Task: estimate the DFT-LDA result for open-framework silicon (Si24) (+1.6% uniaxial strain along [010]).
Answer: theoretical smallest direct gap 0.503 eV
Experiment gives unstrained Si (Cmcm) a smallest direct gap of 1.39 eV (powder, optical absorption edge).

Task: estimate the optB86b-vdW result for InAlN2 (Pmn21) (-0.8% uniaxial strain along [010]).
Answer: theoretical smallest direct gap 1.136 eV
When Al0.5In0.5N (alloy, wurtzite, P63mc) is measured, the optical gap is 2.56 eV (film, sputtered on sapphire, degenerate n-type 10^20-10^21 cm-3, Burstein-Moss shifted).

Task: estimate the r2SCAN meta-GGA result for MgCdZn₂Se₄ (P3m1).
Answer: theoretical smallest direct gap 1.541 eV

Q: What does MGGAC give for Al₂BP₃ (I4̄m2) (+4.5% shear strain between [110] and [001])?
A: The theoretical smallest direct gap is 1.817 eV.

Task: estimate the HSE06 hybrid DFT result for CsLiCdO₂ (C2/m).
Answer: theoretical smallest direct gap 3.117 eV

Task: estimate the HSE06 hybrid DFT result for MgGa₂GeN₄ (I4̄2m) (-0.5% uniaxial strain along [001]).
Answer: theoretical smallest direct gap 3.438 eV, strain-induced change in total energy 0.120 meV/atom and tension-positive uniaxial stress -0.663 GPa

Task: estimate the HISS+SOC result for AuCuHgGeS₄ (I4̄) (on the lattice of AuCuHgSiS4).
Answer: theoretical smallest direct gap 1.293 eV

Task: estimate the PBE0-1/3 result for Al₄P₃Sb (P3m1) (on the lattice of Ga4P3Sb).
Answer: theoretical smallest direct gap 2.276 eV

Q: What does GW (G0W0@r²SCAN) give for Cd₅SSe₃Te (R3m) (at 8 GPa)?
A: The theoretical smallest direct gap is 1.137 eV.

Task: estimate the HSE12 result for CdMg₃Se₂STe (Cm).
Answer: theoretical smallest direct gap 2.783 eV

Q: What does HSE06 hybrid DFT give for alpha-quartz silica (+6.75% shear strain between [1-100] and [0001])?
A: The theoretical smallest direct gap is 7.853 eV, the strain-induced change in total energy is 10.87 meV/atom and the shear stress τ is 4.023 GPa.
Experiment gives unstrained SiO2 (P42/mnm) an optical gap of 8.75 eV (single crystal, 290 K, optical absorption threshold).

Task: estimate the HISS result for In5Al2P4As3 (R3m) (+2.4% biaxial strain in the (0001) plane).
Answer: theoretical smallest direct gap 1.651 eV, strain-induced change in total energy 13.91 meV/atom and mean in-plane stress (negative in compression) 3.616 GPa

Q: What does evGW0@r²SCAN give for ZnTe (P63mc)?
A: The theoretical smallest direct gap is 2.538 eV.
In the lab, ZnTe (zincblende, F-43m) shows a band gap of 2.28 eV (300 K).

Q: What does r2SCAN meta-GGA give for In₆GaAs₃Sb₄ (Cm) (at 4 GPa) (remark: doubtful: the gap is so narrow that the bands may be crossed or inverted)?
A: The theoretical smallest direct gap is 0.144 eV.

Task: estimate the HSE06 hybrid DFT result for Sr₃PCl₃ (Pm3̄m) (on the lattice of Ca3PCl3).
Answer: theoretical smallest direct gap 1.924 eV

Task: estimate the GAM result for Ga₅P₂AsSb₂ (I4̄m2) (remark: doubtful: the gap is so narrow that the bands may be crossed or inverted).
Answer: theoretical smallest direct gap 0.111 eV

Task: estimate the mTASK result for BaTiN2 (P4/nmm).
Answer: theoretical smallest direct gap 1.659 eV

Task: estimate the HISS result for CdZn₄SeTe₄ (R3m).
Answer: theoretical smallest direct gap 1.611 eV, m_h* (harmonic average over directions) 0.331 m_e, shear modulus (VRH average) 24.05 GPa, VRH-averaged elastic modulus E 62.43 GPa, C11 86.86 GPa and C12 34.15 GPa

Task: estimate the GW (G0W0@PBEsol) result for Na2MgC2O6 (R-3m).
Answer: theoretical smallest direct gap 6.835 eV

Task: estimate the HSE06 hybrid DFT result for Ag₂ZnSnS₄ (silver zinc tin sulfide) (I4̄2m) (+1% biaxial strain in the (110) plane, other dimensions held).
Answer: theoretical smallest direct gap 1.367 eV, strain-induced change in total energy 1.928 meV/atom and mean in-plane stress (negative in compression) 1.300 GPa

Q: What does TASK give for stannite CuZn₂InS₄ (I4̄2m) (+2.4% uniaxial strain along [110])?
A: The theoretical smallest direct gap is 1.788 eV.

Task: estimate the SCAN result for InAlCl₆ (C2) (-0.5% biaxial strain in the (001) plane).
Answer: theoretical smallest direct gap 4.574 eV

Task: estimate the GW (G0W0@HSE06) result for LaPbSbO₆ (P312) (at 5 GPa).
Answer: theoretical smallest direct gap 4.698 eV

Q: What does HSE06 hybrid DFT give for α-vanadium(V) oxide (+1.5% shear strain between [010] and [100])?
A: The theoretical smallest direct gap is 3.741 eV.
When unstrained V2O5 (Pmmn) is measured, the smallest direct gap is 2.3 eV (powder, diffuse reflectance).